{"compound": "Rb3NaBe2F8", "space_group": "#164", "system": "Li on the Be site (Li_Be), with 25% lithium", "method": "GGA-PBEsol", "total spin magnetic moment of the cell [Bohr magnetons]": 1, "largest on-site spin moment [Bohr magnetons]": 0.219}
{"compound": "CdHg2SSe2", "space_group": "#36", "system": "(100) facet, 12.8 Å slab", "method": "r2SCAN+SOC", "remark": "doubtful: it includes the strain energy of another functional's geometry", "surface energy σ [J/m²]": 0.16}
{"compound": "Ga2SeS", "system": "I substituting for Se in a sheet, 1 in 8", "method": "GGA-PBEsol", "total spin magnetic moment of the cell [Bohr magnetons]": 1, "largest on-site spin moment [Bohr magnetons]": 0.111}
{"compound": "trizinc divanadate", "space_group": "#64", "system": "Ge on the Zn site (Ge_Zn) (site 1 of 2), 1-in-6 replacement", "method": "r2SCAN50", "remark": "doubtful", "theoretical largest spacing between adjacent energy levels near the Fermi level [eV]": 5.408, "measured": "undoped Zn3V2O8 (Cmce): band gap = 2.96 eV (powder, UV-vis absorption edge with integrating sphere)"}
{"compound": "TbCu4In", "space_group": "#216", "system": "Pd on the Cu site (Pd_Cu), 1-in-16 replacement", "method": "GGA-PBEsol", "energy of substitution [eV]": -0.74}
{"compound": "Ca2RhPd3Ge4", "space_group": "#115", "system": "neutral Pd vacancy (V_Pd) (4-fold site), simulation box of 40 atoms", "method": "GGA-PBEsol", "D(E) averaged from about 0.4 eV below to about 0.4 eV above EF [states/eV per atom]": 0.456}
{"compound": "Y6Rh5Pd", "space_group": "#65", "system": "neutral Y vacancy (V_Y) (next to 2 Pd and 6 Rh), 36-atom cell, chemical potentials of the pure elements", "method": "PET-OMat-S (machine-learned potential)", "energy of formation [eV]": 2.87}
{"compound": "Nb2RhAl3", "space_group": "#194", "system": "neutral Nb antisite on the Al site (Nb_Al), 36-atom cell, chemical potentials of the pure elements", "method": "GGA-PBEsol", "energy of formation [eV]": 1.29}